| crystal | symmetry | system | method | result | experimental value |
|---|---|---|---|---|---|
| KZrF$_5$ | Immm | - | SG4 | average high-frequency dielectric constant 1.920; n$_∞$ (orientational average) 1.386 | - |
| K2NaLiZn2O4 | Cm | - | MACE-MPA-0 (machine-learned potential) | softest optical mode frequency at q = 0 (negative if unstable) 71.94 1/cm | - |
| LaHfGa2 | Cmmm | - | BLYP | N(E) within ~0.4 eV of E$_F$ 0.831 states/eV per atom | - |
| Hg3ZnTe4 | Pm | -2.4% uniaxial strain along [100] | HSE | theoretical bandgap energy 0.50 eV | - |
| BaZnOSe | P3m1 | - | HISS+SOC | elastic tensor component C$_{33}$ 79.96 GPa; elastic tensor component C$_{44}$ 26.74 GPa; VRH Poisson's ratio 0.316; polycrystalline longitudinal sound velocity 4.121 km s⁻¹; v$_t$ (polycrystal) 2.137 km s⁻¹; θ$_D$ from elastic constants 251.1 K | - |
| Rh$_5$Co | P4/mmm | - | PET-OMat-S (machine-learned potential) | G$_H$ 134.4 GPa; E$_{Hill}$ 328.2 GPa; elastic tensor component C$_{11}$ 396.4 GPa; elastic tensor component C$_{12}$ 64.06 GPa; elastic tensor component C$_{13}$ 132.6 GPa; elastic tensor component C$_{33}$ 316.1 GPa | - |
| CoPtF6 | R-3 | at 3 GPa | HSE | cell volume per atom 12.0 Å^3/atom | CoPtF6 (R-3) at ambient pressure: volume 12.46 Å³/atom (diffraction) |
| Cd$_3$ZnS$_3$Se | Pm | - | Stillinger-Weber (force field) | compression modulus 65 GPa | - |